Computed values

ordered RuSi0.5Ge1.5 (P3m1) | optPBE-vdW | calculated band gap 0.00 eV
Ti3VC2Si2 (P3m1) | DFT-PBEsol | density of states within about 0.2 eV of the Fermi level 0.537 states/eV per atom | shear modulus (Hill average) 119.2 GPa | Young's modulus (Hill average) 295.1 GPa | elastic constant C11 302.9 GPa | elastic constant C12 117.3 GPa | elastic constant C13 126.2 GPa
LiNbO3-type MgSiO3 | DFT-PBEsol | lowest optical phonon at the zone centre (negative if imaginary) 268.4 cm⁻¹ | mean electronic relative permittivity 3.399 | mean lattice thermal conductivity at 300 K 19.32 W/(m K) | lattice thermal conductivity across the c axis at 300 K 19.50 W/(m K) | lattice thermal conductivity along the c axis at 300 K 18.95 W/(m K) | mean lattice thermal conductivity at 300 K with a single isotope of each element 19.62 W/(m K) [measured: MgSiO3 (Pbca): electronic permittivity = 2.69 (along b, 60 K, polarised infrared reflectance); MgSiO3 (enstatite, Pbca): thermal conductivity = 4.47 W/(m K) (293 K), thermal conductivity = 4.34 W/(m K) (293 K)]
ordered In0.75Al0.25As0.5Sb0.5 (Pmm2) | DFT (LDA) | volume 29.2 Å³/atom